{"compound": "In1 Pt2", "space_group": "Fd-3m", "method": "GGA-PBE", "density ρ [g/cm^3]": 15.08, "⟨dNN⟩ [Å]": 2.854, "lattice constant a [Å]": 7.634, "mean bond length between the In site and its 16 nearest neighbours [Å]": 3.200}
{"compound": "Al3 B1 P4", "space_group": "R3m", "method": "DFT-LDA", "density ρ [g/cm^3]": 2.491, "⟨dNN⟩ [Å]": 2.204, "lattice constant a [Å]": 3.681, "cell length c [Å]": 36.74, "P-site bond distance averaged over the first neighbor shell [Å]": 2.263}
{"compound": "Ag1 Cu1 O1", "space_group": "Cmme", "method": "GGA-PBEsol", "density ρ [g/cm^3]": 7.088, "⟨dNN⟩ [Å]": 1.907, "lattice constant a [Å]": 5.932, "b [Å]": 7.559, "cell length c [Å]": 3.917, "mean bond length between the Ag site and its 2 nearest neighbours [Å]": 2.102}
{"compound": "Ba1 Co2 P2", "space_group": "I4/mmm", "method": "GGA-PBEsol", "density ρ [g/cm^3]": 6.087, "⟨dNN⟩ [Å]": 2.410, "lattice constant a [Å]": 3.741, "cell length c [Å]": 12.36, "mean bond length between the Ba site and its 22 nearest neighbours [Å]": 3.574, "observed": "a = 3.804, c = 12.419 Å (ThCr2Si2 type, polycrystal, powder XRD Rietveld)"}
{"compound": "Ca4PVS8", "space_group": "C2/m", "method": "GGA-PBE", "density ρ [g/cm^3]": 2.739, "⟨dNN⟩ [Å]": 2.480, "lattice constant a [Å]": 14.87, "b [Å]": 4.672, "cell length c [Å]": 9.112, "β (conventional cell) [deg]": 107.1}
{"compound": "ordered Ru3Ge0.5Sn0.5", "space_group": "R-3m", "method": "GGA-PBEsol", "density ρ [g/cm^3]": 11.50, "⟨dNN⟩ [Å]": 2.527, "lattice constant a [Å]": 4.294, "cell length c [Å]": 21.64, "mean bond length between the Sn site and its 8 nearest neighbours [Å]": 2.788}
{"compound": "bismuth antimonide", "space_group": "P63mc", "method": "DFT-LDA", "density ρ [g/cm^3]": 7.002, "⟨dNN⟩ [Å]": 2.945, "lattice constant a [Å]": 5.255, "cell length c [Å]": 6.559, "shortest Bi nearest-neighbor distance [Å]": 2.945, "observed": "BiSb (R-3m): density 8.392 g/cm³ (284.15 K, specific gravity of Bi-Sb alloy)"}
{"compound": "α-HGaO2", "method": "GGA-PBE", "density ρ [g/cm^3]": 4.990, "⟨dNN⟩ [Å]": 1.408, "lattice constant a [Å]": 9.947, "b [Å]": 3.010, "cell length c [Å]": 4.566, "mean bond length between the Ga site and its 6 nearest neighbours [Å]": 2.023, "observed": "density 5.23 g/cm³ (orthorhombic, 298 K), a = 9.791, b = 2.973, c = 4.517 Å (293 K, diffraction, on the paper's own axes)"}
{"compound": "SrAu5", "space_group": "P6/mmm", "method": "GGA-PBEsol", "density ρ [g/cm^3]": 14.37, "⟨dNN⟩ [Å]": 2.870, "lattice constant a [Å]": 5.596, "cell length c [Å]": 4.569, "Au-site bond distance averaged over the first neighbor shell [Å]": 2.798, "observed": "a = 5.627, c = 4.616 Å (diffraction)"}
{"compound": "Al1 In4 P3 Sb2", "space_group": "R3m", "method": "GGA-PBEsol", "density ρ [g/cm^3]": 4.916, "⟨dNN⟩ [Å]": 2.577, "lattice constant a [Å]": 4.267, "cell length c [Å]": 52.86, "mean bond length between the Al site and its 4 nearest neighbours [Å]": 2.565}
{"compound": "Ge2BiSbSe5", "space_group": "R3m", "method": "rev-vdW-DF2", "density ρ [g/cm^3]": 6.127, "⟨dNN⟩ [Å]": 2.780, "lattice constant a [Å]": 4.013, "cell length c [Å]": 50.78, "Se-site bond distance averaged over the first neighbor shell [Å]": 2.884}
{"compound": "Al1 Ga1 In2 N4", "space_group": "P-42m", "method": "GGA-PBE", "density ρ [g/cm^3]": 5.898, "⟨dNN⟩ [Å]": 1.998, "lattice constant a [Å]": 4.735, "cell length c [Å]": 4.801, "mean bond length between the N site and its 4 nearest neighbours [Å]": 2.065}
{"compound": "K1 Na1 Sn7", "space_group": "P3m1", "method": "GGA-PBE", "density ρ [g/cm^3]": 5.294, "⟨dNN⟩ [Å]": 3.193, "lattice constant a [Å]": 7.058, "cell length c [Å]": 6.494, "Sn-site bond distance averaged over the first neighbor shell [Å]": 3.354}
{"compound": "Cr1 Mo2", "space_group": "P-3m1", "method": "GGA-PBE", "density ρ [g/cm^3]": 9.100, "⟨dNN⟩ [Å]": 2.560, "lattice constant a [Å]": 2.914, "cell length c [Å]": 6.051, "mean bond length between the Mo site and its 12 nearest neighbours [Å]": 2.788}
{"compound": "Ca6As2Cl3Br3", "space_group": "Pmmm", "method": "GGA-PBEsol", "density ρ [g/cm^3]": 3.166, "⟨dNN⟩ [Å]": 2.865, "lattice constant a [Å]": 5.722, "b [Å]": 5.836, "cell length c [Å]": 11.56}
{"compound": "Fe1 Ni6 Pt1", "space_group": "Fm-3m", "system": "+1.5% biaxial strain in the (001) plane", "method": "GGA-PBEsol", "density ρ [g/cm^3]": 11.06, "⟨dNN⟩ [Å]": 2.507, "shortest Ni–neighbor distance in the first coordination shell [Å]": 2.507, "largest Ni–ligand distance in the first coordination shell [Å]": 2.548, "εzz (z normal to the (001) plane) [%]": -1.800}